Simulation summary

We ran r²SCAN on a (100)-oriented surface of orthorhombic tantalum oxide (Ta2O5) (space group Cmmm) (3.9 Å thick layer) and found that its valence band maximum below the vacuum level is 7.08 eV.
We ran GGA-PBE on a tetragonal ordered Mg0.5Zn0.5F2(100) slab (space group P-421m) (9.5 Å thick layer) and found that its valence band maximum below the vacuum level is 8.92 eV.
When the (110) surface of zinc-blende SiGe (space group F-43m) (21.8 Å film, hydrogen-capped) is calculated with r²SCAN, the valence band maximum below the vacuum level is 4.58 eV.
We ran LDA on the (11-20) surface of NaInF4 (space group R-3m) (3.9 Å film) and found that its valence band maximum below the vacuum level is 8.82 eV.
When a sheet of α-GeSe (space group Pnma) (2 layers) is calculated with rev-vdW-DF2, the valence band maximum below the vacuum level is 4.73 eV. Experiment gives GeSe (orthorhombic (GeS-type, Pnma)) an ionisation energy of 5.47 eV (photoemission).
We ran r²SCAN on an atomically thin sheet of monoclinic ordered Hf0.5Zr0.5S2 (space group P2/m) (layer count 1) and found that its valence band maximum below the vacuum level is 6.70 eV.
When a sheet of Bi2InSbS6 (space group Cm) (1 layer) is calculated with PBE+D3(BJ) (remark: doubtful), the valence band maximum below the vacuum level is 6.38 eV.
We ran GGA-PBE on a monoclinic CuTe2Br(010) slab (space group P21/c) (12.0 Å thick layer) and found that its valence band maximum below the vacuum level is 5.45 eV.